DFT results

In the lab, unstrained CdSnAs2 (chalcopyrite, I-42d) shows a band gap of 0.26 eV (298 K). According to optPBE-vdW, chalcopyrite cadmium tin arsenide (+2% uniaxial strain parallel to [100]) has a computed E_gap of 0.00 eV. According to TM, NbCo3Al2 [P4/mmm] has a computed E_gap of 0.00 eV. According to PBEsol+D3(BJ), AuAlO2 [Pna21] (on the lattice of AgAlO2) has a computed E_gap of 0.96 eV. At the MVS level, Ba₂AgAu₄Sb₃ [P4̄m2] (+1.5% uniaxial strain parallel to [110]) shows a computed E_gap of 0.00 eV. At the DFT-PBEsol level, Zr₂W₂N₃ [C2/m] (-1.6% uniaxial strain parallel to [100]) shows a computed E_gap of 0.00 eV. At the B1WC level, C₁₆H₁₄IN₃S₂ [P1] shows a computed E_gap of 3.66 eV. According to DFT-PBEsol, CoRh₆Pd [P4/mmm] has a computed E_gap of 0.00 eV. At the DFT-r2SCAN level, FeCo₃Si₂ [C2/m] (external pressure of 5 GPa) shows a computed E_gap of 0.00 eV. According to PBEsol+DMFT, PtV₂S₂Se₄ [C2/m] has a computed E_gap of 0.00 eV. At the GW (G₀W₀@PBE) level, Na2CO3 [P63/mmc] shows a computed E_gap of 5.97 eV. According to WC, MoCo₃Pt₄ [I4/mmm] has a computed E_gap of 0.00 eV. In experiments on unstrained Cd2GeO4 (Pnma), the band gap is 3.15 eV (powder, photoelectrolysis spectra). According to DFT-HSE06, Cd2GeO4 [Pbam] (on the lattice of Cd2SnO4) has a computed E_gap of 1.62 eV. At the DFT-r2SCAN level, NiAg5 [Cmmm] (on the lattice of PdAg5) shows a computed E_gap of 0.00 eV. According to DFT (LDA), CaN₆ [Fddd] ((100) biaxial strain, ε = -2.4%) has a computed E_gap of 3.29 eV. At the DFT-PBEsol level, Ru₃Ir₄Co [Amm2] shows a computed E_gap of 0.00 eV. At the HSE06+D3(BJ) level, C₄HN₅ [P2₁/c] ((010) biaxial strain, ε = +2.4%) shows a computed E_gap of 5.28 eV.